Computed values

When ScCdGaAl (Pmmm) is calculated with r²SCAN, the lowest optical phonon frequency at Γ (imaginary shown as negative) is 104.0 1/cm.

We ran r²SCAN on TiNbGeC (P3̄m1) and found that its V/N is 14 Å³ per atom.

When the nickel tin fluoride NiSnF₆ (R3̄) (-2% uniaxial strain along [0001]) is calculated with PBEsol+DMFT, the maximum PM-phase persistent d-shell moment is 1.930 μ_B and the maximum instantaneous local moment of a d shell is 1.948 μ_B.

We ran GFN1-xTB (tight binding) on Pb4STe3 (C2/m) (-1.5% uniaxial strain along [010]) and found that its ΔE vs. the undeformed cell is 1.077 meV/atom and its applied uniaxial stress (σ > 0 for tension) is -0.825 GPa.

We ran GGA-PBEsol on the Mg-Zn-Cd compound Mg₆Zn₃Cd (Cm) (remark: doubtful: it relaxed to a cell whose proportions differ from the given one's by over 8%) and found that its V/N is 20 Å³ per atom.

We ran r²SCAN+SOC on Pd5Sn (C2/m) (-1.5% biaxial strain in the (010) plane) and found that its density of states N(E) averaged over approximately EF ± 0.2 eV is 0.573 states/eV per atom.

When HfIr3 (Pm-3m) (+0.75% shear strain between [001] and [110]) is calculated with AM05, the density of states N(E) averaged over approximately EF ± 0.2 eV is 0.679 states/eV per atom, the ⟨vF⟩ is 5.101 10⁵ m/s, the ΔE vs. the undeformed cell is 0.621 meV/atom and the shear component of the stress tensor is 1.765 GPa.

We ran rVV10 on Sn2NiF6 (P-3) and found that its effective mass of electrons is 2.62 m₀.

We ran GGA-PBEsol on Ga₃AlAs₂Bi₂ (Pmm2) and found that its ΔEf is -0.1 eV/atom.

We ran WC on the Mg-Pd-Au compound MgPd₃Au₂ (P3̄m1) (remark: doubtful: it includes the strain energy of another functional's geometry) and found that its ΔEf is -0.4 eV/atom.

When TaCu3 (Pm-3m) is calculated with r²SCAN, the volumetric mass density is 11.44 g/cm3, the nearest-neighbor distance averaged over all atoms is 2.672 angstrom, the unit cell dimension a is 3.778 angstrom and the average Ta-site bond length (12 nearest neighbors) is 2.672 angstrom.

When the calcium tin sulfide CaSn₂S₃ (P3̄m1) is calculated with GGA-PBEsol, the stiffness matrix element C13 is 47.40 GPa, the stiffness matrix element C33 is 94.12 GPa, the stiffness matrix element C44 is 49.74 GPa, the ν_VRH is 0.269, the longitudinal acoustic velocity (polycrystalline average) is 4.930 km/s and the S-wave velocity of the polycrystalline material is 2.773 km/s.

When the Mg-Pt-Cu-Ga compound MgPtCuGa (F4̄3m) is calculated with optPBE-vdW, the V/N is 15 Å³ per atom.

When CsNaS (P42/mmc) is calculated with DFT-LDA, the V/N is 34 Å³ per atom. Experimentally, CsNaS (P4/nmm) has a volume of 30.43 Å³/atom (diffraction).

When F (Cmce) (at 3 GPa) is calculated with rVV10, the lowest optical phonon frequency at Γ (imaginary shown as negative) is 57.84 1/cm.

We ran GGA-PBEsol on Au₈SeF₆ (R3̄) and found that its lowest optical phonon frequency at Γ (imaginary shown as negative) is -59.32 1/cm.